Simulation summary

Calculations on Ga substituting for Si (next to 3 Hf and 6 Rh) in Hf3Rh3Si2Ge [P3] (1 in 6) with DFT (PBEsol) yield a mean density of states in a window of roughly ±0.4 eV centred on E$_F$ of 0.560 states/eV per atom. Calculations on a neutral tellurium vacancy (V$_\text{Te}$) in a sheet of HfSeTe (under +2% of biaxial strain in its plane, 36-atom cell) with DFT (PBEsol) (remark: doubtful) yield a work function of 4.7 eV. With DFT-LDA, we obtain for α-molybdenum(VI) oxide [No. 62] a calculated direct band gap of 2.724 eV. In the lab, MoO3 (orthorhombic alpha-MoO3, Pnma) shows a smallest direct gap of 3.2 eV (nanostructure, diffuse reflectance spectroscopy). Calculations on a sheet of CoCrS2Br2 [Pmm2] (1 layer) with rev-vdW-DF2 yield a ⟨d$_{NN}$⟩ of 2.346 angstrom, a geometric thickness (center to center of the outermost atoms) of 5.543 angstrom, a cell length a of 3.438 angstrom and a b of 4.557 angstrom. With DFT (PBEsol), we obtain for NiCoO2 [R-3m] a calculated electronic band gap of 0.0 eV. Calculations on the (11-20) surface of GaAlN2 [R3m] (6.3 Å film) with HSE06@PBE yield a calculated direct band gap of 3.288 eV. Calculations on Ta$_3$Mo$_5$ [No. 229] with MACE-MPA-0 (machine-learned potential) yield a bulk modulus K of 285 GPa. Calculations on antifluorite sodium selenide (110) [No. 225] (19.4 Å film) with DFT (PBEsol) yield an IP of 4.6 eV. With PBE+D3, we obtain for Al$_3$GaSb$_4$ [No. 215] a formation energy from the elements of -0.2 eV atom⁻¹. With r²SCAN+D3(BJ), we obtain for WAsBr [Pm] a density ρ of 8.841 g cm⁻³, a ⟨d$_{NN}$⟩ of 2.565 angstrom, a cell length a of 6.144 angstrom, a b of 3.278 angstrom, a lattice parameter c of 12.64 angstrom and a β (conventional cell) of 92.50 deg. Calculations on GeSiO$_4$ (010) [No. 65] (9.2 Å film) with PBE+D3(BJ) yield an IP of 7.5 eV. With DFT (PBE), we obtain for Ti$_2$CN (10$\bar{1}$0) [No. 164] (5.2 Å film) a mean density of states in a window of roughly ±0.2 eV centred on E$_F$ of 0.770 states/eV per atom. With optB88-vdW+U, we obtain for MnZn$_5$Se$_6$ [No. 25] a maximum local spin moment of 4.522 Bohr magnetons. With DFT-LDA, we obtain for silicon substituting for nitrogen (Si$_\text{N}$) in ScGaN$_2$ [No. 166] (1 in 14) a cell length a of 3.170 angstrom, a lattice parameter c of 14.82 angstrom, a ⟨d⟩ from the doped site to its 6 NNs of 2.493 angstrom and a volume change per atom of 7.043 %. With DFT (PBEsol), we obtain for antimony substituting for silicon (Sb$_\text{Si}$) (site 6 of 9) in GeSi$_3$ [No. 8] (1 in 18) a calculated largest energy gap near the Fermi level of 0.327 eV and a calculated E$_{LUMO}$ − E$_{HOMO}$ of 0.000 eV. With rVV10, we obtain for boron substituting for germanium (B$_\text{Ge}$) (site 2 of 3) in Ge$_3$Bi$_2$Te$_6$ [No. 8] (1 in 9) a substitution energy of 2.2 eV. With PET-OMat-S (machine-learned potential), we obtain for ZnCdAs4 [F222] a volume of 24 Å^3/atom. With DFT (PBE), we obtain for the (001) surface of galena (PbS) [Fm-3m] (14.7 Å film) an IP of 4.4 eV. Measurements on PbS (Fm-3m) find an ionisation energy of 5 eV (photoemission threshold). Calculations on HfZrTiN$_3$ (010) [No. 44] (6.7 Å film) with DFT (PBEsol) yield a mean density of states in a window of roughly ±0.2 eV centred on E$_F$ of 0.349 states/eV per atom. Calculations on BaCaAl$_4$Ga$_4$ [No. 65] with DFT (PBEsol) yield a mean density of states in a window of roughly ±0.4 eV centred on E$_F$ of 0.310 states/eV per atom. With PBE+D4, we obtain for beta-strontium disilicide (110) [No. 141] (6.3 Å film) a work function of 3.3 eV. With PET-OMat-S+D3(BJ) (machine-learned potential), we obtain for BiSbSeTe2 [C2/m] (remark: without LO-TO splitting) a highest Γ-point phonon frequency of 167 cm⁻¹. Calculations on a freestanding sheet of tetradymite-type Sb$_2$SeTe$_2$ (3 layers) with RPBE+D3(BJ) yield an electron effective mass of 0.09 m_0. Calculations on PbSnSSe (11$\bar{2}$0) [No. 160] (8.5 Å film) with r²SCAN+rVV10 yield an EA of 3.4 eV. With DFT (PBE), we obtain for zirconium substituting for titanium (Zr$_\text{Ti}$) (6-fold site) in BST50 [No. 99] (1 in 6) a cell length a of 4.008 angstrom, a lattice parameter c of 8.176 angstrom, a ⟨d⟩ from the doped site to its 6 NNs of 2.087 angstrom and a volume change per atom of 2.142 %. With MACE-MPA-0+D3(BJ) (machine-learned potential), we obtain for Li$_2$PdO$_2$ (010) [No. 71] (7.6 Å film) a surface energy γ of 1.2 J/m2. With DFT (PBEsol), we obtain for TiMoAl$_4$ (001) [No. 12] (12.1 Å film) a ⟨d$_{NN}$⟩ of 2.642 angstrom, an extent of the slab's atomic coordinates along the surface normal of 10.32 angstrom and a shortest nearest-neighbor distance of 2.585 angstrom. Calculations on aluminum substituting for lead (Al$_\text{Pb}$) in a sheet of lead(II) oxide (6.25% Al) with r2SCAN meta-GGA yield a geometric thickness (center to center of the outermost atoms) of 3.264 angstrom, a ⟨d⟩ from the doped site to its 4 NNs of 1.775 angstrom and an areal strain based on area per atom of -0.963 %. With DFT (PBE), we obtain for MoRu$_3$ (0001) [No. 194] (6.4 Å film) a mean density of states in a window of roughly ±0.2 eV centred on E$_F$ of 1.216 states/eV per atom. Calculations on a neutral interstitial hydrogen atom (H$_\text{i}$) in anti-rutile dititanium nitride (24-atom cell, Ti-rich) with DFT (PBE) yield a formation energy E$_f$ of -0.5 eV. Calculations on KNaTaNbO$_6$ [No. 25] with vdW-DF2 (remark: doubtful: it includes the strain energy of another functional's geometry) yield a formation energy from the elements of -2.9 eV atom⁻¹. With DFT (PBEsol), we obtain for PdAuSn$_2$ (11$\bar{2}$0) [No. 164] (8.5 Å film) a mean density of states in a window of roughly ±0.2 eV centred on E$_F$ of 0.648 states/eV per atom.